DFT results

Q: What does r²SCAN give for Sc2Sb in I4/mmm?
A: The V_zz(Sb) is -0.79 ×10²¹ V/m², the quadrupole asymmetry parameter for antimony is 0.00, the absolute value of the nuclear quadrupole coupling constant of antimony is 10.4 MHz and the highest NQR transition frequency for Sb is 3.12 MHz.

Q: What does r²SCAN+rVV10 shifted to the HSE06 gap give for potassium lanthanum holmium sulfide (K2LaHoS4) in P2/m?
A: The n(589 nm, E ⊥ ab) is 2.16, the index of refraction along b at a wavelength of 589 nm is 2.29 and the refractive index along the a axis at 589 nm is 2.30.

Q: What does r²SCAN give for Na4 O7 P2 in P2_12_12_1?
A: The average volume per atom is 12.9 Å3/atom.
In the lab, it shows a volume of 13.09 Å³/atom (diffraction).

Q: What does r²SCAN give for silver uranium sulfide (Ag2US3) in C2/m?
A: The magnetic moment is 0.33 μB per atom.

Task: estimate the r²SCAN result for the Sc-Ni-Pd-Ag compound Sc4Ni2PdAg in R-3m.
Answer: E_f -0.49 eV/atom

Task: estimate the r²SCAN+rVV10 result for Br2 H6 Mg1 N2 in Pnma.
Answer: energy offset between the first and second valence bands 0.07 eV

Q: What does r²SCAN give for barium cerium rhodium oxide (Ba4CeRh3O12) in C2/m?
A: The Ba 5d PDOS at E_F (states/eV/Ba atom) is 0.041, the Ce 5d PDOS at E_F (states/eV/Ce atom) is 0.014, the Ce 4f PDOS at E_F (states/eV/Ce atom) is 0.098, the Rh 4d PDOS at E_F (states/eV/Rh atom) is 0.97 and the O 2p PDOS at E_F (states/eV/O atom) is 0.25.

Task: estimate the r²SCAN result for rubidium cerium bromide (Rb2CeBr6) in P2_1/c.
Answer: E_g (r2SCAN, no SOC) 1.54 eV

Q: What does HSE give for potassium silver plutonium oxide (K2AgPu3O12) in C2/m?
A: The calculated band gap is 2.03 eV.

Task: estimate the r²SCAN + SOC result for manganese copper aluminum carbide (Mn4CuAlC2) in P-6m2.
Answer: orbital moment μ_L of Cu for spins parallel to the c axis 0.013 Bohr magnetons and μ_orb of Cu (spins ∥ a) 0.013 Bohr magnetons

Task: estimate the r²SCAN result for ordered PbZr0.75Ti0.25O3 in Pm.
Answer: C44 54.4 GPa, C55 69.0 GPa, C66 59.6 GPa, C15 15.3 GPa, C25 10.3 GPa and C35 16.2 GPa

Task: estimate the r²SCAN result for hafnium silver nitride (Hf4AgN2) in Cmcm.
Answer: D(E_F) 0.31 per eV per atom

Q: What does r²SCAN + SOC give for FeNiRhGa in F-43m?
A: The μ_orb of Fe (spins ∥ a) is 0.046 Bohr magnetons, the μ_orb of Ni (spins ∥ a) is 0.037 Bohr magnetons and the μ_orb of Rh (spins ∥ a) is 0.025 Bohr magnetons.

Task: estimate the r²SCAN+U+rVV10 result for C7H10CoN2O11 in P-1.
Answer: ΔE_hull 335 meV atom⁻¹ and mass per unit volume 2.11 g/cm³

Task: estimate the r²SCAN result for Ti in R-3m.
Answer: average volume per atom 17.4 Å3/atom
Experimentally, Ti (P63/mmc) has a volume of 17.66 Å³/atom (diffraction).

Task: estimate the r²SCAN result for the Mn-Ni compound Mn2Ni in I4_1/amd.
Answer: NN Mn–Mn separation 2.52 Å and Mn–Ni nearest-neighbor distance 2.57 Å

Q: What does HSE give for potassium vanadium oxide (KV4O10) in Cmcm?
A: The calculated band gap is 0.00 eV.

Q: What does r²SCAN give for Mg1 N6 Si2 Sr4 in Fddd?
A: The conduction-band effective mass is 0.39 m0.

Q: What does r²SCAN+U+rVV10 give for copper manganese bromide (Cu2MnBr6) in C2/c?
A: The magnetic moment is 0.33 μB per atom.

Q: What does r²SCAN give for Sc6CoAl3 in P21/m?
A: The Sc–Co nearest-neighbor distance is 2.66 Å and the Sc–Al nearest-neighbor distance is 2.85 Å.

Task: estimate the r²SCAN result for calcium palladium copper antimonide (Ca2PdCuSb2) in P-6m2.
Answer: D(E_F) 0.28 per eV per atom

Q: What does r²SCAN+rVV10 give for SrVP in P4/nmm?
A: The C11 is 88.3 GPa, the C12 is 35.0 GPa, the C13 is 17.2 GPa, the C33 is 57.5 GPa, the C44 is 11.7 GPa and the C66 is 54.1 GPa.

Task: estimate the r²SCAN + SOC result for TaCoNiGa in F-43m.
Answer: Co orbital moment for magnetization along [1 −1 1] 0.068 Bohr magnetons, Ni orbital moment for magnetization along [1 −1 1] 0.023 Bohr magnetons, Co orbital moment for magnetization along [110] 0.073 Bohr magnetons and Ni orbital moment for magnetization along [110] 0.011 Bohr magnetons

Task: estimate the r²SCAN+rVV10 result for rubidium lithium thorium sulfide (RbLiThS3) in Cmcm.
Answer: mean Bader charge on rubidium atoms 0.83 e, mean Bader charge on lithium atoms 0.87 e, mean Bader charge on thorium atoms 2.36 e and mean Bader charge on sulfur atoms -1.35 e

Task: estimate the r²SCAN result for LaYAg in Cmcm.
Answer: D(E_F) 0.94 per eV per atom

Task: estimate the r²SCAN result for the Mn-Co-Ru-Ga compound MnCoRuGa in F-43m (remark: metallic, and in good metals electrons carry most of the heat).
Answer: K/μ 1.86, compressional wave velocity 5.83 km/s, v_t 3.27 km/s, Debye sound velocity v_D 3.64 km/s, Debye temperature 464 K and κ_min 1.3 W/m-K

Q: What does r²SCAN give for the Y-Sc-In compound YScIn2 in Fm-3m?
A: The D(E_F) is 0.38 per eV per atom.

Task: estimate the r²SCAN result for BaNiIn2 in Cmcm.
Answer: hyperbolic window width 0.00 eV and ⟨ε_2^inter⟩ (800–2500 nm) 33

Task: estimate the r²SCAN+rVV10 result for rubidium silver mercury bromide (RbAgHgBr5) in C2/c.
Answer: density of states at the Fermi energy including spin-orbit interaction 0.25 per eV per atom

Task: estimate the r²SCAN result for gadolinium zinc arsenide (GdZn3As3) in P6_3/mmc.
Answer: V_zz(Gd) 4.23 ×10²¹ V/m², quadrupole asymmetry parameter for gadolinium 0.03, absolute value of the nuclear quadrupole coupling constant of gadolinium 130 MHz and highest NQR transition frequency for Gd 65.0 MHz

Q: What does r²SCAN give for Sr2Ga5Al3 in Ibam?
A: The average volume per atom is 21.3 Å3/atom.

Task: estimate the r²SCAN+rVV10 result for Nd1 P1 Se4 in P-1.
Answer: conduction-band effective mass 0.87 m0